Simulation summary

## Al₁₀MoNi [P312], (0001) biaxial strain, ε = -0.5%
EAM (force field) results
volume per atom: 16.3 A^3/atom

## TiZrBa₂O₆ [P4/mmm]
GGA-PBE results
volume per atom: 14.2 A^3/atom

## B2 AlPt [Pm-3m]
r2SCAN meta-GGA results
volume per atom: 14.5 A^3/atom

## orthorhombic ZnGeN2 [Pna21], -1% biaxial strain in the (001) plane
PBE+D3 results
volume per atom: 11.5 A^3/atom
experiment: unstrained ZnGeN2 (Pna21): volume 11.40 Å³/atom (diffraction)

## GaAl₂PAs₂ [Imm2]
GFN1-xTB (tight binding) results
volume per atom: 22.1 A^3/atom

## Hf3Zr5N8 [P-6m2], +0.75% uniaxial strain along [0001]
PET-OMAD-S (machine-learned potential) results
volume per atom: 11.6 A^3/atom

## WNbTaC₃ [P3m1]
r2SCAN meta-GGA results
volume per atom: 10.9 A^3/atom

## rhombohedral antimony(III) selenide
PBE+D3(BJ) results
volume per atom: 26.3 A^3/atom
experiment: Sb2Se3 (Pnma): volume 26.92 Å³/atom (diffraction)

## AlGa₅P₅As [Cm], (001) biaxial strain, ε = +0.5%
DFT-LDA results
volume per atom: 20.4 A^3/atom

## HfZr2TiO8 [Cmm2]
GGA-PBEsol results
volume per atom: 12.0 A^3/atom

## GaInSe₂ [I4/mcm], under uniaxial strain of +1.6% in the [100] direction
PET-OMAD-S (machine-learned potential) results
volume per atom: 24.8 A^3/atom

## BaSrTi2O6 [P4/mmm]
SevenNet-l3i5 (machine-learned potential) results
volume per atom: 12.7 A^3/atom

## AlBNP [P3m1], (0001) biaxial strain, ε = -1%
GGA-PBE results
volume per atom: 11.4 A^3/atom

## Cr₃KSi₂O₉ [Cmcm]
PBE+U results
volume per atom: 12.8 A^3/atom

## MnCuGa2 [P4/mmm]
GGA-PBEsol results
volume per atom: 12.9 A^3/atom

## Au₅HI₄ [I4/mmm]
PBE+D3(BJ) results
volume per atom: 30.5 A^3/atom

## In₂Zn₂O₅ [P6₃/mmc]
GGA-PBEsol results
volume per atom: 12.8 A^3/atom

## LiAuSe2 [C2/c]
PBE+D4 results
volume per atom: 20.3 A^3/atom

## ZnMgSi₂O₆ [Cm]
DFT-LDA results
volume per atom: 9.8 A^3/atom

## Sn₂Si₃C₅ [R3m]
rev-vdW-DF2 results
volume per atom: 13.3 A^3/atom

## Nb₂Pd₃Se₈ [Pbam], (001) biaxial strain, ε = +2%
GGA-PBEsol results
volume per atom: 23.0 A^3/atom

## Mg4SSeTe2 [P-42m]
r2SCAN meta-GGA results
volume per atom: 28.7 A^3/atom

## AlIn₃P₂As₂ [R3m], under uniaxial strain of -0.75% in the [1-100] direction
GGA-PBE results
volume per atom: 26.3 A^3/atom

## BaFCl [P4/nmm], (100) biaxial strain, ε = -0.5%
PET-OMat-S (machine-learned potential) results
volume per atom: 24.2 A^3/atom
experiment: unstrained BaFCl (P4/nmm): volume 23.25 Å³/atom (diffraction)